Computed values

Compound, Space group, Case, Method, Remark, Result, expt.
(010)-oriented monoclinic Na2Cu2ZrS4 surface, C2/m, slab thickness = 3.7 Å, DFT-PBEsol, -, calculated Eg^dir 2.076 eV, -
AgHgPS4, Pc, "Te substituting for S (site 1 of 4), 1 in 16", SCAN0, -, calculated width of the largest electronic gap close to EF 3.134 eV; calculated energy gap between occupied and unoccupied states 3.134 eV, undoped AgHgPS4 (Pc): band gap = 2.63 eV (optical band gap)
tetragonal Zr3GeO8, I-42m, "manganese dopant on a zirconium site (MnZr) (8-fold site), 1 out of 6", DFT-PBEsol, -, total magnetic moment per cell 3 μ_B; maximum local spin moment 2.878 μ_B, -
monoclinic K2PbSeTe, P21/m, -, DFT-PBEsol, -, bulk modulus 14 GPa, -
(001)-oriented tetragonal MgCo4Sn6 surface, I-42m, slab thickness = 4.7 Å, DFT (LDA), -, calculated band gap 0.00 eV, -
Au4Si, C2221, -, DFT-r2SCAN, -, lattice constant a 5.971 Å; b lattice parameter 7.816 Å; c lattice constant 7.856 Å; density 14.78 g cm⁻³; mean nearest-neighbor separation 2.479 Å; minimum atomic pair distance r_min 2.466 Å, -
rhombohedral La6TaO12, R-3, -, DFT-PBEsol, -, electronic DOS in a window of about ±0.4 eV centered on the Fermi energy 0.845 states/eV per atom, -
hexagonal Pd2Si, -, -, MACE-MPA-0 (machine-learned potential), -, heat of formation -0.69 eV atom⁻¹, formation enthalpy = -240 kJ/mol (298 K)
(010)-oriented monoclinic Ru3CoNi2 surface, Cm, slab thickness = 5.2 Å, PBEsol+DMFT, -, calculated band gap 0.00 eV, -
monoclinic YFeF6, C2/m, "free-standing 2D crystal, 1-layer slab", rVV10, -, electron affinity χ 6.77 eV, -
tetragonal Al4C2SSe, I-4, "antimony dopant on a selenium site (SbSe), 1 out of 8", DFT (LDA), doubtful: it includes the strain energy of another functional's geometry, substitutional energy 3.64 eV, -
(11-20)-oriented trigonal Ba2MgSn6 surface, P-3m1, slab thickness = 10.4 Å, DFT-r2SCAN, -, work function Φ 3.96 eV, -
orthorhombic Ge2N2O, Cmc21, -, DFT-PBEsol, -, mean atomic volume 13.8 Å3/atom, volume = 13.68 Å³/atom (diffraction)
monoclinic TiCu7Al5, C2, "neutral vacancy on the aluminum sublattice (VAl) (next to 5 Al, 8 Cu and 1 Ti), 26-atom supercell", DFT-r2SCAN, -, mean radial displacement of the defect's first coordination shell (positive outward) -0.012 Å; largest displacement magnitude among host-lattice atoms 0.178 Å, -
SmTiGe, I4/mmm, "(100) surface, 4.0 Å film", DFT-r2SCAN, doubtful: the cell isn't fully relaxed, surface energy σ 1.19 J/m², -
SnGeSeTe, R3m, "(11-20) surface, 8.4 Å film", HSEsol, -, calculated Eg^dir 1.345 eV, -
SrGa5, P6/mmm, "(11-20) surface, 9.1 Å film", optB88-vdW, -, work function Φ 3.63 eV, -
(10-10)-oriented rhombohedral CaLa2ZrO6 surface, R-3, slab thickness = 3.4 Å, DFT-HSE06, -, calculated band gap 3.97 eV, -
monoclinic Hf2Te3Se, Pm, -, r²SCAN+D3(BJ), -, heat of formation -1.12 eV atom⁻¹, -
monoclinic Al2AsSb, Cm, -, HSEsol, -, electronic DOS in a window of about ±0.4 eV centered on the Fermi energy 0.242 states/eV per atom, -
monoclinic Mg3Rh2Zn4, C2/m, -, r²SCAN+SOC, doubtful: it includes the strain energy of another functional's geometry, heat of formation -0.35 eV atom⁻¹, -
PtTa2S4Se2, -, "bromine dopant on a selenium site (BrSe) in a sheet, 1 out of 10", DFT-r2SCAN, doubtful, work function Φ 5.24 eV, -
tetragonal Ag2CuSbS4, I-42m, "tellurium dopant on a sulfur site (TeS), 1 out of 16", DFT-HSE06, -, electronic DOS in a window of about ±0.4 eV centered on the Fermi energy 0.014 states/eV per atom, -
Gd2Sn2O7, Fd-3m, "Si substituting for O (next to 4 Gd), 1 in 28", SCAN+rVV10, -, total magnetic moment per cell 58 μ_B; maximum local spin moment 6.899 μ_B, -
Ba2MnCrP4O14, P1, -, DFT-PBEsol, -, heat of formation -2.45 eV atom⁻¹, -
trigonal PdAu2Cu4Sn5, P3m1, "manganese dopant on a copper site (MnCu) (site 1 of 4), 1 out of 12", DFT-PBEsol, doubtful, substitutional energy 0.40 eV, -
(110)-oriented tetragonal Mg2ZnN2 surface, I4/mmm, slab thickness = 8.8 Å, r²SCAN+D3(BJ)-ATM, -, surface energy σ 0.88 J/m², -
NpBr3, P63/m, "(0001) surface, 6.5 Å film", HISS, -, calculated band gap 3.68 eV, -
SrCa5Se6, P-62m, -, MACE-MPA-0 (machine-learned potential), -, arithmetic mean of the Voigt and Reuss shear moduli 28.61 GPa; E_Hill 71.01 GPa; frequency of the highest optical mode at Γ in the computed cell 244.9 cm^-1; enthalpy of mixing ΔH_mix from the P63/mmc end members CaSe and SrSe 5.133 meV/atom; Poisson's ratio νH in the Hill approximation 0.241; isotropic aggregate VP 4.690 km s⁻¹, -
(001)-oriented orthorhombic SrAu3Sn3 surface, Pmmn, slab thickness = 9.5 Å, DFT-HSE06, -, calculated band gap 0.00 eV, -
monoclinic Hf2Ta3Ge4, P21/c, "neutral germanium on the tantalum site (GeTa) (14-fold site), 36-atom cell, chemical potentials of the pure elements", PET-OMat-S (machine-learned potential), -, E_form 3.96 eV, -
(11-20)-oriented rhombohedral Al5P2AsSb2 surface, R3m, slab thickness = 6.1 Å, DFT-HSE06, -, calculated band gap 0.63 eV, -